First-principles data

Compound  Space group  Case  Functional  Calculated bandgap [eV]  expt.
Cu4O4S3SeY4  I4mm, no. 107  -  r²SCAN+rVV10  1.82  -
HfZr2Zn3  P4/mmm  (110) surface, 11.6 Å film  HSE06  0.00  -
BaF4Mg (010) surface  Cmc2_1, no. 36  7.3 Å film  HSE12  9.13  bulk BaF4Mg (Cmc21): optical gap = 9.5 eV (absorption onset from transmission and excitation spectra)
Ag2Al4Cu3Ti (010) surface  Cm, no. 8  8.3 Å film  HSE06  0.00  -
AgCu5 (010) surface  Amm2, no. 38  3.9 Å film  r²SCAN+D3(BJ)  0.00  -
MnFeAlB2  C2/m  -  MVS  0.00  -
Ta3VCo2  Fmm2  -  HSE06  0.00  -
Ir2S3  Pbcn, no. 60  -  N12-SX  1.93  -
Bi2PdSn3Sr3  P-62m, no. 189  -  r²SCAN  0.00  -
Pt4Rh3Ru2 (100) surface  C2/m, no. 12  21.8 Å film  HSEsol  0.00  -
Al3As3Ga3PSb2 (010) surface  Cm, no. 8  18.4 Å film  HSE06  1.34  -
ordered CdS0.4Se0.2Te0.4 (010) surface  Cm, no. 8  4.3 Å film  HSE06  2.87  -
C2SnTi6Tl  Fm-3m, no. 225  -  HSE06  0.00  -
BaPd2Sb2  -  (100) film, about 7 Å thick, with Cu for the outermost Pd  HSEsol  0.00  -
Sr3Ca3Sn10  C2  -  PBEsol  0.00  -
HgIn4As4Se  R3m  -  PBEsol  0.00  -
B2GaP2Sb (11-20) surface  P3m1, no. 156  7.2 Å film  LDA  0.29  -
L10 HgPt  -  -  SG4  0.00  -
BaGe2Mg2 (100) surface  I4/mmm, no. 139  9.2 Å film  HSE06  0.00  -
Pt2Se2Y7 (010) surface  Imm2, no. 44  15.1 Å film  HSE12  0.00  -
NiTi3 (001) surface  Cmcm, no. 63  4.1 Å film  HSE06  0.00  -
BaCaSn (001) surface  Pnma, no. 62  19.1 Å film  HSE06  0.65  -
AlPd2ScSr (100) surface  I-4m2, no. 119  4.3 Å film  HSE06  0.00  -
Au3Mg2Y3Zn (010) surface  Amm2, no. 38  19.5 Å film  HSE06  0.00  -
Rh3TiZr2 (001) surface  Immm, no. 71  7.3 Å film  r²SCAN+SOC  0.00  -
Ge2Pd7Sn  I4/mmm, no. 139  -  mBEEF  0.00  -
AsO6PSc2  R3m, no. 160  -  LDA  3.49  -
Ga3YZn (100) surface  I4mm, no. 107  6.2 Å film  LDA  0.00  -
CsHO  Cmc2_1, no. 36  -  mTASK  6.93  -
ordered Cd0.25Zn0.75Se  I-42m, no. 121  -  HSEsol  2.05  Cd0.25Zn0.75Se (alloy, F-43m): band gap = 2.46 eV (film, 15 K, photoluminescence)
V2ZnN  P63/mmc  (10-10) surface, 9.9 Å film  PBEsol  0.00  -
Ag2FeLa5 (010) surface  Pbam, no. 55  18.3 Å film  HSE06  0.00  -